Computed values

1. Cr1 F6 K1 Sr1 (R3): r2SCAN+U average volume per atom 17.1 Å³/atom
2. diaspore (aluminum oxide hydroxide) (Pnma): r2SCAN+rVV10 average volume per atom 7.3 Å³/atom; vs expt.: volume = 7.38 Å³/atom (diffraction)